First-principles data

formula  space group  system  experiment  functional  remark  bulk modulus K [GPa]
hexagonal LuCdGe  P63mc, no. 186  -  -  MACE-MPA-0 (machine-learned potential)  doubtful: it relaxed to a cell whose proportions differ from the given one's by over 8%  62
hexagonal Be  P63/mmc, no. 194  -  bulk modulus 115 GPa (hcp)  PET-OMAD-S (machine-learned potential)  -  119
MgZnO2  P4/mmm  -  -  DFT-PBE  -  159
tetragonal TaAs2  I4/mmm, no. 139  -  -  MACE-MPA-0 (machine-learned potential)  -  155
cubic Ag3Sn  Pm-3m, no. 221  -  -  DFT-PBEsol  -  101
antifluorite Li2Se  Fm-3m  -  -  DFT-PBE  -  34
ZnSiN2  P3m1  +2% biaxial strain in the (10-10) plane  -  DFT-PBEsol  -  157
tetragonal TiWAl6  P4/mmm, no. 123  -  -  DFT-PBEsol  -  132
tetragonal La2PSe  P4/mmm, no. 123  -  -  DFT-PBEsol  -  80
cubic TiC  Fm-3m, no. 225  on the lattice of ZrC  unstrained TiC (cubic, Fm-3m): bulk modulus 242 GPa (polycrystal, 293 K)  DFT-PBEsol  -  77
cubic CsCl  F-43m, no. 216  -  CsCl (Pm-3m): bulk modulus 18.1 GPa (single crystal, 298 K, from single-crystal elastic constants)  DFT-PBEsol  -  10
Pd  Fm-3m  -  bulk modulus 180.8 GPa (300 K)  PET-OMAD-S (machine-learned potential)  -  206
tetragonal Hg2ZnTe3  I-4m2, no. 119  -  -  DFT-PBEsol  -  44
hexagonal AlCu  P63/mmc, no. 194  -  -  DFT-PBEsol  -  123
monoclinic Nb2AsP3  Cm, no. 8  -  -  DFT-PBEsol  -  158
trigonal Nb2WCN2  P3m1, no. 156  -  -  PET-MAD-S 1.6 (machine-learned potential)  -  279
fcc Ir  Fm-3m  -  bulk modulus 371 GPa (fcc, 298 K, annealed)  DFT-PBE  -  350
GaP  -  -  bulk modulus 88.7 GPa  DFT-PBEsol  -  85
B2 CoGa  Pm-3m, no. 221  on the lattice of CoAl  -  DFT-PBEsol  -  219
trigonal B2NP  P3m1, no. 156  +3.6% shear strain between [11-20] and [1-100]  -  DFT-PBEsol  -  218
trigonal CaBe2As2  P-3m1, no. 164  -  -  PET-OMAD-S (machine-learned potential)  -  72
Sr3CaF8  Pm-3m  -  -  DFT-PBEsol  -  76
rhombohedral GaBAs2  R3m, no. 160  -  -  PET-OMAD-S (machine-learned potential)  -  88
orthorhombic HgS  Cmc21, no. 36  -  HgS (phase not stated): bulk modulus 68.6 GPa  DFT-PBEsol  -  60